r2SCAN meta-GGA predicts that TlRhCl6 [C2] has a r²SCAN energy gap without spin-orbit interaction of 1.89 eV.

r2SCAN+rVV10 gives C4H18N2O9P2Zn [P-1] a cell volume per atom of 9 Å³ per atom. When C4H18N2O9P2Zn (P-1) is measured, the volume is 8.90 Å³/atom (295 K, diffraction).

r2SCAN meta-GGA predicts that ZrPd9Cu2 [P4/mmm] has a formation energy of -0.3 eV per atom.

r2SCAN meta-GGA predicts that CuP3O8 [C2/m] has a cell volume per atom of 12 Å³ per atom.

HSE06 hybrid DFT gives SrEuW4O12 [Pmm2] a theoretical band gap of 0.0 eV.

r2SCAN meta-GGA gives ordered Ga0.2Al0.8P [Imm2] a density-of-states mass of conduction electrons of 0.80 m_e, a NC (300 K) of 1.8e+19 cm⁻³, an energy of the next conduction band above the lowest one of 0.19 eV, an effective mass (holes) of 0.57 m_e, an effective hole mass for density of states calculations of 1.9 m_e and a valence-band effective DOS at 300 K of 6.7e+19 cm⁻³.

HSE06 hybrid DFT predicts that Ba2Co2PaO6 [R-3m] has a theoretical smallest valence-to-conduction band separation at the same k-point of 3.22 eV and a bandgap calculated with spin–orbit coupling (SOC) of 3.16 eV.

r2SCAN meta-GGA gives Sc3CoB7 [Cmcm] a mean Bader effective charge QB of Sc of 1.57 e, a mean Bader effective charge QB of Co of 0.21 e and a mean Bader effective charge QB of B of -0.70 e.